DFT results

1. film of MgSb₂O₆(001) [P4₂/mnm] on Si(111) [Fd3̄m]: r2SCAN+rVV10 work of separation per unit area 3.55 J/m2, minimum interfacial distance 1.67 Å, dipole-induced potential shift at the interface 0.289 eV
2. film of NaCl(100) [Fm3̄m] on Sr₃V₂O₈(0001) [R3̄m]: r2SCAN+rVV10 work of separation per unit area 0.535 J/m2, minimum interfacial distance 2.20 Å, dipole-induced potential shift at the interface 1.68 eV
3. a-Al₂Sn₂O₇ on top of GaN: r2SCAN with hybrid band edges (remark: a learned potential made the glass; this method failed a lab check: barrier for electrons) conduction band offset of Al₂Sn₂O₇ with respect to GaN -0.0960 eV
4. film of Mo(110) [Im3̄m] on Ta(110) [Im3̄m]: r2SCAN+rVV10 work of separation per unit area 5.51 J/m2, minimum interfacial distance 2.56 Å, work function of Mo minus that of Ta -0.201 eV
5. monoclinic B2 F4 [P2₁/c]: r2SCAN+rVV10 volume 12.4 Å³/atom [measured: volume 14.07 Å³/atom (diffraction)]
6. InZrTe [P4/nmm]: r2SCAN formation energy per atom -0.69 eV atom⁻¹
7. monolayer WSe2 on HfSiS: r2SCAN+rVV10 unrelaxed work of separation W_sep 0.303 J/m2, vertical separation d_z at the interface 3.43 Å, contact work function 4.70 eV, sheet-induced vacuum level shift 0.0329 eV
8. Fm-3m Au(111) on Fm-3m Na2Te(111): r2SCAN+rVV10 minimum interfacial distance 2.94 Å, dipole-induced potential shift at the interface 2.17 eV
9. Mo(110)–monolayer ZrS₃ interface: r2SCAN+rVV10 (remark: the sheet didn't stay whole) unrelaxed work of separation W_sep 5.54 J/m2, vertical separation d_z at the interface 1.86 Å, contact work function 4.68 eV, sheet-induced vacuum level shift 0.00789 eV
10. film of NiSb₂(110) [Pnnm] on MoO₃(100) [Pnma]: r2SCAN+rVV10 (remark: this method failed a lab check: work of separation) work of separation per unit area 0.620 J/m2
11. film of Cs(110) [Im3̄m] on ZnS(110) [F4̄3m]: r2SCAN+rVV10 minimum interfacial distance 3.29 Å, dipole-induced potential shift at the interface -1.85 eV
12. ZrSSe/MoSe₂ vdW heterojunction: r2SCAN+rVV10 E_bind 15.6 meV/Å^2, interfacial distance 3.47 Å, interface dipole (ID) 0.0880 eV